{"compound": "wurtzite zinc telluride", "method": "HSE", "calculated energy gap [eV]": 2.29, "experiment": "ZnTe (P63mc): band gap = 2.3 eV (nanostructure, micro-photoluminescence of single nanowires at room temperature)"}
{"compound": "Nb4Pd4Si3Ge", "space_group": "Pm", "system": "-3.6% uniaxial strain along [010]", "method": "r²SCAN", "volume per atom [Å³/atom]": 15.2}
{"compound": "Mg6S5Se", "space_group": "R3m, rhombohedral", "method": "r²SCAN", "formation energy from the elements [eV/atom]": -1.62}
{"compound": "Al2AuS3I", "space_group": "Cm, monoclinic", "method": "HSE", "calculated Eg (direct) [eV]": 2.401, "directionally averaged hole effective mass (harmonic mean) [m_0]": 1.332}
{"compound": "Ga5Ru2Ba", "space_group": "Immm, orthorhombic", "method": "r²SCAN", "Debye characteristic temperature from elastic data [K]": 243.9}
{"compound": "Pd5NiC2", "space_group": "C2, monoclinic", "method": "GGA-PBEsol", "near-Fermi-level density of states (DOS, window half-width ≈ 0.2 eV) [states/eV per atom]": 0.466}
{"compound": "CuYSrS2Se", "space_group": "Cmcm, orthorhombic", "method": "HSE", "calculated Eg (direct) [eV]": 2.286}
{"compound": "Hg4ZnMgS6", "space_group": "Cm, monoclinic", "method": "r²SCAN", "formation energy from the elements [eV/atom]": -0.56}
{"compound": "Hg2Pb4Se5Te", "space_group": "P-3m1, trigonal", "method": "GGA-PBEsol", "volume per atom [Å³/atom]": 27.2}
{"compound": "HfInAlMgO6", "space_group": "R3, rhombohedral", "method": "GGA-PBEsol", "directionally averaged hole effective mass (harmonic mean) [m_0]": 2.930}
{"compound": "In2Au", "space_group": "I4/mcm, tetragonal", "method": "TM", "volume per atom [Å³/atom]": 21.5, "experiment": "In2Au (Fm-3m): volume = 22.91 Å³/atom (diffraction)"}
{"compound": "Pt4SiGe3", "space_group": "Pm, monoclinic", "system": "+1% biaxial strain in the (100) plane", "method": "GGA-PBEsol", "near-Fermi-level density of states (DOS, window half-width ≈ 0.2 eV) [states/eV per atom]": 0.255, "ΔE vs. the undeformed cell [meV/atom]": 2.185, "mean in-plane normal stress in the tension-positive convention [GPa]": 2.106}
{"compound": "GaBiO", "space_group": "R-3m", "method": "LDA", "calculated energy gap [eV]": 0.00}
{"compound": "Fe2YC6", "space_group": "P-31m, trigonal", "method": "WC", "remark": "doubtful: the cell's symmetry or starting geometry may have kept it from a lower structure", "near-Fermi-level density of states (DOS, window half-width ≈ 0.2 eV) [states/eV per atom]": 0.509}
{"compound": "CdSrS2O8", "space_group": "R-3, rhombohedral", "system": "on the lattice of SrMgS2O8", "method": "GGA-PBEsol", "electron effective mass m* [m_0]": 0.57}
{"compound": "Ni2In-type FeMnGe", "space_group": "P6_3/mmc, hexagonal", "system": "+2% uniaxial strain along [1-100]", "method": "r²SCAN", "volume per atom [Å³/atom]": 13.1}
{"compound": "Ni4Pt2Fe3Mn3", "space_group": "P2/m, monoclinic", "method": "OFR2", "near-Fermi-level density of states (DOS, window half-width ≈ 0.4 eV) [states/eV per atom]": 0.720, "spin polarisation of the electronic states near the Fermi level [%]": -28.26, "highest spin magnetic moment among all atomic sites [μ_B]": 3.531}
{"compound": "CmCl3", "space_group": "P6_3/m, hexagonal", "system": "+1.2% shear strain between [11-20] and [1-100]", "method": "PBEsol+U", "calculated energy gap [eV]": 4.13}
{"compound": "Y2SrS4", "space_group": "P2/m, monoclinic", "method": "WC", "calculated energy gap [eV]": 1.30, "experiment": "Y2SrS4 (orthorhombic, Pnma): band gap = 3.1 eV"}
{"compound": "orthorhombic copper cadmium germanium sulfide", "system": "-0.5% biaxial strain in the (010) plane", "method": "HSE", "unit-cell parameter a [Å]": 7.698, "b-axis lattice constant [Å]": 6.612, "c [Å]": 6.285, "mass per unit volume [g/cm^3]": 4.572, "mean nearest-neighbour distance [Å]": 2.286, "shortest S–neighbor distance in the first coordination shell [Å]": 2.226, "experiment": "Cu2CdGeS4 (Pmn21): a = 7.705 Å (powder X-ray diffraction, on the paper's own axes); unstrained Cu2CdGeS4 (orthorhombic, Pmn21): density = 4.6 g/cm³ (calculated from X-ray cell)"}
{"compound": "IrNbSi", "space_group": "F-43m, cubic", "method": "r²SCAN", "remark": "doubtful", "directionally averaged hole effective mass (harmonic mean) [m_0]": 0.672}
{"compound": "CuZn7O8", "space_group": "P4/mmm, tetragonal", "system": "+2% biaxial strain in the (110) plane", "method": "r²SCAN", "magnetic moment [μB per atom]": 0.06}
{"compound": "In4RhLa2Ge2", "space_group": "I4/mmm, tetragonal", "method": "BEEF-vdW", "near-Fermi-level density of states (DOS, window half-width ≈ 0.2 eV) [states/eV per atom]": 0.475}
{"compound": "Sn2Mg5SrO", "space_group": "Cm, monoclinic", "method": "GGA-PBEsol", "unit-cell parameter a [Å]": 11.46, "b-axis lattice constant [Å]": 6.408, "c [Å]": 5.207, "mass per unit volume [g/cm^3]": 4.021, "mean nearest-neighbour distance [Å]": 2.414, "conventional unit cell angle β [deg]": 92.16}
{"compound": "V2Sb", "space_group": "I4/mmm, tetragonal", "method": "r²SCAN", "calculated energy gap [eV]": 0.00}
{"compound": "CuInBr4", "space_group": "I-4", "method": "GGA-PBEsol", "remark": "doubtful", "ε(0)": 6.6}
{"compound": "carbon dioxide phase III", "method": "LDA", "relative energy vs. the Pa-3 polymorph [meV/atom]": 9.94}
{"compound": "CuO2F", "space_group": "C222_1, orthorhombic", "system": "-2% biaxial strain in the (001) plane", "method": "r2SCAN+D3(BJ)", "maximum first-shell bond length around fluorine [Å]": 1.895, "εzz (z normal to the (001) plane) [%]": 1.899}
{"compound": "GeZnO2", "space_group": "P4mm, tetragonal", "method": "LAK", "calculated energy gap [eV]": 0.00}
{"compound": "C12H12S4", "space_group": "P2_1/c, monoclinic", "method": "LDA", "volume per atom [Å³/atom]": 9.1, "experiment": "volume = 10.66 Å³/atom (296 K, diffraction)"}
{"compound": "Zn2Cd3MgS6", "space_group": "P3m1, trigonal", "system": "-1% biaxial strain in the (11-20) plane", "method": "r²SCAN", "directionally averaged hole effective mass (harmonic mean) [m_0]": 0.591, "ΔE vs. the undeformed cell [meV/atom]": 1.560, "mean in-plane normal stress in the tension-positive convention [GPa]": -0.963}
{"compound": "Sn3Si5C6Ge2", "space_group": "P3m1, trigonal", "method": "TM", "remark": "doubtful: it includes the strain energy of another functional's geometry", "formation energy from the elements [eV/atom]": 0.29}